Calculated properties

1. NaCuIn2Te4 [I-4]: HSE06 calculated smallest direct band-gap energy E$_{g}$,dir 1.32 eV, calculated band gap with SOC 1.07 eV
2. orthorhombic CdGa$_{2}$O$_{2}$ [Pbca]: r2SCAN calculated smallest direct band-gap energy E$_{g}$,dir 1.18 eV
3. orthorhombic Mn$_{2}$CrTeS$_{2}$ [Ibam]: HSE06 calculated smallest direct band-gap energy E$_{g}$,dir 2.32 eV
4. orthorhombic FLiBe (Li$_{2}$BeF$_{4}$) [Pnma]: HSE06 calculated smallest direct band-gap energy E$_{g}$,dir 11.05 eV
5. Mo3Co4ZnGe4 [I-42m]: HSE06 calculated smallest direct band-gap energy E$_{g}$,dir 1.02 eV
6. trigonal LiCuMn$_{3}$Se$_{4}$ [P3m1]: HSE06 calculated smallest direct band-gap energy E$_{g}$,dir 1.98 eV
7. Ba2Cu2Se3 [Pbam]: HSE06 calculated smallest direct band-gap energy E$_{g}$,dir 1.73 eV, density 5.78 g/cc
8. rhombohedral TlMg$_{2}$OsO$_{6}$ [R3]: HSE06 calculated smallest direct band-gap energy E$_{g}$,dir 2.27 eV, density 7.92 g/cc, E$_{hull}$ (compound itself excluded from the hull) 21 meV/atom
9. monoclinic VB$_{2}$O$_{4}$ [P2$_{1}$]: r2SCAN+U calculated smallest direct band-gap energy E$_{g}$,dir 3.14 eV
10. CuAsF5 [P-1]: r2SCAN+rVV10 calculated smallest direct band-gap energy E$_{g}$,dir 2.11 eV
11. monoclinic SrLa$_{2}$MnO$_{6}$ [P2$_{1}$/m]: r2SCAN+U calculated smallest direct band-gap energy E$_{g}$,dir 1.43 eV
12. tetragonal Cu$_{2}$MgGeTe$_{4}$ [I$\bar{4}$2m]: HSE06 calculated smallest direct band-gap energy E$_{g}$,dir 0.95 eV
13. monoclinic germanium disulfide (GeS$_{2}$) [C2]: HSE06 calculated smallest direct band-gap energy E$_{g}$,dir 3.82 eV, density 1.40 g/cc [measured: GeS2 (phase not stated): density = 2.94 g/cm³ (287 K)]
14. Y2Zn2Se5 [I4/mmm]: r2SCAN+rVV10 calculated smallest direct band-gap energy E$_{g}$,dir 0.50 eV
15. rhombohedral Si$_{2}$Se$_{3}$ [R$\bar{3}$]: r2SCAN+rVV10 calculated smallest direct band-gap energy E$_{g}$,dir 2.56 eV
16. orthorhombic WOSe [Pnma]: r2SCAN+rVV10 calculated smallest direct band-gap energy E$_{g}$,dir 1.86 eV
17. tetragonal magnesium aluminate (MgAl$_{2}$O$_{4}$) [I$\bar{4}$2m]: r2SCAN calculated smallest direct band-gap energy E$_{g}$,dir 4.76 eV
18. tetragonal barium peroxide: HSE06 calculated smallest direct band-gap energy E$_{g}$,dir 3.82 eV
19. orthorhombic ammonium copper trifluoride (NH$_{4}$CuF$_{3}$) [Fdd2]: HSE06 calculated smallest direct band-gap energy E$_{g}$,dir 4.41 eV
20. VO2F [P1]: r2SCANh calculated smallest direct band-gap energy E$_{g}$,dir 3.03 eV, density 3.78 g/cc, E$_{hull}$ (compound itself excluded from the hull) 31 meV/atom
21. triclinic Mg$_{2}$MoSe$_{3}$ [P$\bar{1}$]: r2SCAN+rVV10 calculated smallest direct band-gap energy E$_{g}$,dir 1.63 eV
22. LiBaNbTe4 [I-4]: r2SCAN+rVV10 calculated smallest direct band-gap energy E$_{g}$,dir 0.55 eV
23. tetragonal BaCa$_{4}$Te$_{5}$ [I4/mmm]: HSE06 calculated smallest direct band-gap energy E$_{g}$,dir 2.13 eV, calculated band gap with SOC 1.82 eV
24. hexagonal K$_{7}$P$_{3}$ [P6$_{3}$/mmc]: HSE06 calculated smallest direct band-gap energy E$_{g}$,dir 0.55 eV
25. monoclinic ZnGaPO [P2$_{1}$], no spin: r2SCAN+rVV10 calculated smallest direct band-gap energy E$_{g}$,dir 0.14 eV
26. K3Mn5Al2Ge2O18 [C2/m]: HSE06 calculated smallest direct band-gap energy E$_{g}$,dir 2.48 eV
27. γ′-vanadium pentoxide: HSE06 calculated smallest direct band-gap energy E$_{g}$,dir 3.33 eV [measured: V2O5 (Pmmn): smallest direct gap = 2.3 eV (powder, diffuse reflectance)]
28. NaCo(CO3)2 [R-3]: r2SCAN+U calculated smallest direct band-gap energy E$_{g}$,dir 2.88 eV
29. hexagonal strontium peroxide (SrO$_{2}$) [P6$_{3}$/mmc]: HSE06 calculated smallest direct band-gap energy E$_{g}$,dir 4.14 eV, calculated band gap with SOC 4.12 eV
30. orthorhombic Ca$_{3}$LaAlAs$_{4}$ [Pcca]: r2SCAN calculated smallest direct band-gap energy E$_{g}$,dir 0.35 eV
31. beta-magnesium molybdate: HSE06 calculated smallest direct band-gap energy E$_{g}$,dir 5.24 eV [measured: optical gap = 4.97 eV (the energy at which the edge's Urbach tails converge, from 100 to 500 K, by optical absorption, on a single crystal)]
32. Ni2MoO5 [Cc]: r2SCAN+U calculated smallest direct band-gap energy E$_{g}$,dir 2.05 eV